Computed values

rVV10 gives orthorhombic MgB4 (space group Pnma) a V/N of 9.0 Å³/atom. When it is measured, the volume is 9.04 Å³/atom (diffraction).

optB86b-vdW predicts that pyrophanite (MnTiO3) (remark: in its own antiferromagnetic order) has a net magnetization of 0.00 μB per atom.

r2SCANh predicts that corundum-type Mg4Ta2O9 has a frequency of the highest optical mode at Γ with LO–TO splitting of 831 cm-1.

DFT-HSE06 predicts that sigma-phase Ta2Al has an E_form of -0.33 eV per atom. Measurements on Ta2Al (P42/mnm) find a formation enthalpy of -34.2 kJ/mol, or -0.118 eV/atom (298 K, Knudsen effusion mass spectrometry).